{"formula": "WVN₂ (tungsten vanadium nitride)", "sg": "Pmm2, orthorhombic", "xc": "LAK", "density of states within about 0.2 eV of the Fermi level [states/eV per atom]": 0.494, "mean Fermi velocity [10⁵ m/s]": 3.927}
{"formula": "Se1 Te11", "sg": "C2, monoclinic", "case": "biaxial ε∥ = -1%, (001) plane", "xc": "DFT (PBEsol)", "remark": "doubtful: the gap is so narrow that the bands may be crossed or inverted", "computed band gap [eV]": 0.02}
{"formula": "low cristobalite (silicon dioxide)", "xc": "rigid-ion Morse (force field)", "energy relative to the anatase structure [meV/atom]": -213.6}
{"formula": "disodium sulfide", "sg": "P6₃/mmc, hexagonal", "xc": "PET-OMat-S (machine-learned potential)", "energy of formation [eV/atom]": -0.98, "expt.": "Na2S (Fm-3m): formation enthalpy -365 kJ/mol (298 K, thermochemical tables)"}